HSE06 gives GaZnHf4C2 (P-6m2, No. 187) a ΔEf of -0.74 eV/atom.
evGW@r²SCAN gives zinc-blende AlN a calculated energy gap of 5.58 eV. In experiments on it, the band gap is 5.34 eV (zinc blende, indirect).
HSEsol predicts that ZrAuCuZn (F-43m) has a calculated energy gap of 0.00 eV.
PBEsol+D3(BJ) gives Bi2Ca3 (P-3m1, No. 164) an average volume per atom of 31.9 Å³ per atom.
HSE06 predicts that Al9NbTaMo (Fmm2, No. 42) has an average volume per atom of 15.4 Å³ per atom.
r²SCAN+D3(BJ) gives BiSBr (P-1, No. 2) an average volume per atom of 28.1 Å³ per atom. In the lab, BiSBr (Pnma) shows a volume of 26.00 Å³/atom (diffraction).
SevenNet-l3i5 (machine-learned potential) gives ZnSr2Se2F2 (P-4m2, No. 115) a G_VRH of 26.19 GPa, a polycrystalline Young's modulus (Hill) of 67.41 GPa, a C11 of 103.6 GPa, a C12 of 22.93 GPa, a C13 of 36.83 GPa and a C33 of 75.90 GPa.
evGW@r²SCAN gives ordered Ge0.25Si0.75 (Cmcm, No. 63) a calculated lowest direct bandgap of 1.264 eV.